Computed values

| Compound | Space group | Case | Method | Remark | Result | measured |
|---|---|---|---|---|---|---|
| NaMnP | P4/nmm | - | PBEsol | - | energy of formation -0.46 eV/atom | - |
| chalcopyrite MgSiN2 | I-42d, #122 | +1.6% uniaxial strain parallel to [001] | PET-OMAD-S (machine-learned potential) | - | volume 10.7 Å³/atom | - |
| ordered Mo0.25W0.75S2 | Imm2, #44 | under biaxial strain of -2% in the (010) plane | PBE+D3(BJ) | - | lattice constant a 3.090 Å; lattice constant b 24.39 Å; lattice constant c 5.352 Å; density 7.444 g/cm³; mean distance to the nearest neighbour 2.393 Å; shortest distance from Mo to its first shell of neighbours 2.388 Å | - |
| CdAl | Pm-3m | - | LDA | doubtful | mean Fermi velocity 15.55 10⁵ m/s; energy relative to the Fd-3m structure 29.25 meV/atom | - |
| ordered Ga0.5Al1.5O3 | R3, #146 | - | MACE-MPA-0 (machine-learned potential) | - | elastic constant C44 116.5 GPa; Poisson's ratio (Hill average) 0.261; longitudinal speed of sound in a polycrystal 9.354 km/s; transverse speed of sound in a polycrystal 5.320 km/s; elastic Debye temperature 845.5 K | - |
| In2Fe4NbTa | R-3m, #166 | - | LDA | doubtful | density of states within about 0.2 eV of the Fermi level 0.249 states/eV per atom | - |
| TaC | P-62m, #189 | - | PBE | - | density of states within about 0.2 eV of the Fermi level 0.639 states/eV per atom; Drude plasma energy (mean over directions) 3.052 eV; Drude plasma energy (in the basal plane) 2.985 eV; Drude plasma energy (along c) 3.182 eV; resistivity times mean free path, ρλ (mean over directions) 13.49 10⁻¹⁶ Ω m²; resistivity times mean free path, ρλ (in the basal plane) 14.62 10⁻¹⁶ Ω m² | TaC (Fm-3m): plasma energy 7.9 eV (fit to optical phase data) |
| InCu2ScS4 | I-4, #82 | under biaxial strain of +1.5% in the (100) plane | PBEsol | - | calculated band gap 1.15 eV | - |
| OsSe2 | Pnnm, #58 | - | PBE | doubtful: it includes the strain energy of another functional's geometry | energy of formation -0.16 eV/atom | OsSe2 (cubic, Pa-3): formation enthalpy -120.1 kJ/mol, or -0.4149 eV/atom (298 K) |
| CdGeAs2 | Fdd2 | - | PBEsol | - | lattice constant a 8.418 Å; lattice constant b 8.419 Å; lattice constant c 11.32 Å; density 5.547 g/cm³; mean distance to the nearest neighbour 2.494 Å | CdGeAs2 (chalcopyrite, I-42d): density 5.6 g/cm³ (pycnometric) |
| ordered TiSi0.5Ge0.5 | Pmmm, #47 | under biaxial strain of -1.5% in the (001) plane | PBE | - | density of states within about 0.2 eV of the Fermi level 0.590 states/eV per atom | - |
| LiKO8I2 | R-3m, #166 | 2.5 GPa | PBE | - | volume 15.6 Å³/atom | - |
| Y2O3 | P-421c, #114 | under biaxial strain of +2.4% in the (110) plane, other dimensions fixed | r2SCAN | - | mean distance to the nearest neighbour 2.186 Å; shortest distance from Y to its first shell of neighbours 2.172 Å; longest distance from Y to its first shell of neighbours 2.363 Å | - |
| Ga3P2As | P3m1, #156 | 8 GPa | HSE06@PBE | - | calculated band gap 1.85 eV | - |
| YAlIn2N4 | Pmm2 | on the lattice of YSc2AlN4 | r2SCAN | - | calculated band gap 0.99 eV | - |
| As | - | sheet, +3% uniaxial strain in its plane, at right angles to a shortest lattice vector, other dimensions held | LDA | - | energy relative to the unstrained cell 2.858 meV/atom; uniaxial stress, positive in tension 0.762 N/m; hole mass (harmonic mean over directions) 0.059 m_e | - |
| spinel Sc2ZnO4 | - | under biaxial strain of +1% in the (001) plane | B3LYP | - | calculated smallest direct gap 5.164 eV | - |
| AlGa2NAs2 | Imm2, #44 | - | MACE-MPA-0 (machine-learned potential) | - | lowest optical phonon at the zone centre (negative if imaginary) 85.58 cm⁻¹ | - |
| Mo2Hf2CN3 | P-6m2, #187 | - | LAK | - | density of states within about 0.2 eV of the Fermi level 0.478 states/eV per atom | - |
| Sc3AlN4 | P4/mmm | +2.4% uniaxial strain along [110] | HSEsol | - | calculated band gap 1.02 eV | - |
| TlNaSb2Te4 | C2/m, #12 | - | PET-OMAD-S (machine-learned potential) | - | lowest optical phonon at the zone centre (negative if imaginary) 45.32 cm⁻¹ | - |
| CoFe2Mn | P2/m, #10 | under biaxial strain of +1% in the (001) plane | MEAM (force field) | - | energy relative to the unstrained cell 2.183 meV/atom; mean in-plane stress, positive in tension 2.972 GPa | - |
| Pd3Mo2 | Cmcm, #63 | - | r2SCAN | - | volume 15.0 Å³/atom | - |
| GaCr2VO6 | C2, #5 | - | PBE+U | - | largest spin moment on one atom 2.950 μB | - |
| PdNi9Al2 | P4/mmm | -3% biaxial strain in the (001) plane | PBE | - | strain normal to the (001) plane 3.651 % | - |
| NbYO4 | P-4m2, #115 | 10 GPa | PBEsol | - | hole mass (harmonic mean over directions) 1.295 m_e | - |
| AgLaO2 | R-3m, #166 | 10 GPa | PBEsol | - | lattice constant a 3.678 Å; lattice constant c 17.86 Å; density 6.639 g/cm³; mean distance to the nearest neighbour 2.065 Å | - |
| Al3As2Sb | I-4m2, #119 | - | PBEsol | - | transverse speed of sound in a polycrystal 2.987 km/s; elastic Debye temperature 338.8 K | - |
| ordered Si0.5Ge0.5 | P63/mmc, #194 | - | LDA | - | bulk modulus 82 GPa | - |
| ordered Ga0.625Sc0.375N | P3m1, #156 | - | r2SCAN | - | volume 12.5 Å³/atom | - |
| ordered W0.5Mo0.5Se2 | P-6m2, #187 | under biaxial strain of +0.8% in the (0001) plane | GFN1-xTB (tight binding) | doubtful: it relaxed to a cell whose proportions differ from the given one's by over 8% | volume 19.6 Å³/atom | - |
| TiNiAl2 | I4/mmm | +4.5% uniaxial strain along [001], other dimensions held | PBE | - | density of states within about 0.2 eV of the Fermi level 0.979 states/eV per atom; mean Fermi velocity 2.305 10⁵ m/s; spin polarisation near the Fermi level 15.92 %; largest spin moment on one atom 0.785 μB; energy relative to the unstrained cell 9.703 meV/atom; uniaxial stress, positive in tension 4.734 GPa | - |